Calculated properties

Mo₃N₂Zr in Amm2, No. 38; GGA-PBEsol; softest optical mode frequency at q = 0 (negative if unstable) -45.03 cm-1
NaSbSr in F-43m, No. 216; PET-OMAD-S (machine-learned potential); atomic volume 36 Å³/atom
MgNi3S4 in P-43m, +4.5% shear strain between [001] and [110]; vdW-DF3-opt2; DOS near E_F (about ±0.2 eV) 0.859 states/eV per atom; energy difference ΔE with respect to the unstrained lattice 2.522 meV/atom; τ 1.050 GPa
Ba₂BrPb₂SbSe₂ in I4/mmm, No. 139; PET-OMAD-S (machine-learned potential); heat of formation -1.1 eV per atom
NbTaV in Imma, No. 74; MS0; atomic volume 17 Å³/atom
Al₄CuO₈Sc in R3m, No. 160; r²SCAN+D3(BJ); softest optical mode frequency at q = 0 (negative if unstable) 89.06 cm-1; orientationally averaged electronic relative permittivity ε_r,∞ 3.774; isotropically averaged refractive index n(λ → ∞) 1.943
NiP in Cmcm; HSE; softest optical mode frequency at q = 0 (negative if unstable) 84.39 cm-1
AlInO₈V₂ in C2/m, No. 12; HSE; computed band gap E_g 4.7 eV
Mg2PtZn in P4/mmm; GGA-PBEsol (remark: doubtful); Fermi-surface average of v_F 10.48 10⁵ m/s
PdSe2 in P21/c; optB88-vdW; atomic volume 22 Å³/atom; vs lab value: PdSe2 (Pbca): volume 21.20 Å³/atom (diffraction)
CuGa₅Sc₃ in P-62m, No. 189; PET-OMat-S (machine-learned potential); elastic constant C44 71.70 GPa; Voigt-Reuss-Hill Poisson ratio ν_VRH 0.252; aggregate compressional wave velocity V_P 5.135 km s⁻¹; transverse sound velocity v_t of the polycrystalline aggregate 2.958 km s⁻¹; elastic-constant Debye temperature T_D 377.1 K
Mn₃Rh in Pm-3m, No. 221; GGA-PBEsol; atomic volume 11 Å³/atom